First-principles data

optB88-vdW run on WPtSe4 (P2/m, no. 10) finished: atomic volume = 22.7 Å³ per atom
PET-OMAD-S (machine-learned potential) run on AlMoTi2C2 (P63mc, no. 186) finished: atomic volume = 12.1 Å³ per atom
MACE-MPA-0 (machine-learned potential) run on chalcopyrite GaCuSe2, uniaxial [110] strain of -1% finished: atomic volume = 22.6 Å³ per atom; vs observed: unstrained GaCuSe2 (I-42d): volume 21.76 Å³/atom (293 K, diffraction)
EAM (force field) run on FeCo2Pt (P-6m2) finished: atomic volume = 12.0 Å³ per atom
PET-OMAD-S (machine-learned potential) run on ReBaO3 (P63mc, no. 186) finished: atomic volume = 15.1 Å³ per atom
PBEsol run on AlScLa2S6 (P4/mmm, no. 123) finished: atomic volume = 21.1 Å³ per atom
PBE run on WHfN2 (P-6, no. 174), biaxially strained by +0.75% in the (0001) plane finished: atomic volume = 11.8 Å³ per atom
SevenNet-l3i5 (machine-learned potential) run on TiPbO2Te (P4mm, no. 99) finished: atomic volume = 20.1 Å³ per atom
GFN1-xTB (tight binding) run on Sn2Ge3Si3 (Cm, no. 8), uniaxial [100] strain of -1% finished: atomic volume = 24.9 Å³ per atom
MACE-MPA-0 (machine-learned potential) run on WRuN2 (P4/mmm, no. 123) finished: atomic volume = 10.0 Å³ per atom
PET-MAD-S 1.6+D3(BJ) (machine-learned potential) run on AlB3N4 (Imm2, no. 44) finished: atomic volume = 10.8 Å³ per atom
PBE run on Ti2CaSrO6 (I-42m, no. 121), uniaxial [110] strain of -0.5% finished: atomic volume = 11.9 Å³ per atom